Computed values

Crystal  Symmetry  System  Theory  Remark  Result  measured
rutile-type SiO2(100) slab  -  6.4 Å thick  HSE06@PBE  -  calculated minimum direct band gap 6.498 eV  bulk SiO2 (P42/mnm): optical gap 8.75 eV (single crystal, 290 K, optical absorption threshold)
As1 Nb1 P1 Ta1  No. 156  -  MACE-MPA-0 (machine-learned potential)  -  Hill-averaged shear modulus G_H 107.3 GPa; VRH-averaged elastic modulus E 269.7 GPa; C11 269.6 GPa; C12 109.5 GPa; C13 132.3 GPa; C33 413.1 GPa  -
C3 Si12 Sn1  No. 119  -  PET-OMAD-S (machine-learned potential)  -  volume per atom 17 Å^3/atom  -
VFe2Sn  Fm-3m  neutral Sn-on-Fe antisite, 32-atom cell, from the pure elements  SevenNet-l3i5 (machine-learned potential)  not the ground state  formation enthalpy 2.6 eV  -
H1 Si1  No. 164  2D form, 2-layer slab  r2SCAN+D3(BJ)  -  ionization potential 5.3 eV  -
alpha-CuInSe2(110) slab  -  8.3 Å thick  PBE  -  calculated energy band gap 0.6 eV  bulk CuInSe2 (chalcopyrite, I-42d): band gap 1.0 eV (direct)
Ag2In3  P-3m1  -  PBE  -  lattice parameter along the a axis 4.798 Å; lattice constant c 6.022 Å; density 7.747 g/cc; mean nearest-neighbor separation 2.922 Å; shortest interatomic contact 2.917 Å  -
In3 Ni2(10-10) slab  No. 164  7.7 Å thick  MACE-MPA-0 (machine-learned potential)  -  γ_surf 1.1 J m⁻²  -
B1 Co1(001) slab  No. 62  3.9 Å thick  PBEsol  -  γ_surf 3.5 J m⁻²  -
S3 Se5 Sn4  No. 8  -  PBE  -  hole conductivity effective mass (directional harmonic mean) 0.768 m_0  -
Bi2 S3  -  P_S (3-fold site) in a sheet, P doping level: 8.33%  PBEsol  -  thickness excluding van der Waals radii 6.712 Å; mean distance between the dopant and its 3 nearest neighbours 2.712 Å; areal strain based on area per atom -0.626 %  -
Ge2 Sb2 Sn1 Te6  No. 8  Bi_Ge (site 1 of 2), 1-in-6 replacement  r2SCAN  doubtful: it includes the strain energy of another functional's geometry  ΔE_sub 0.0 eV  -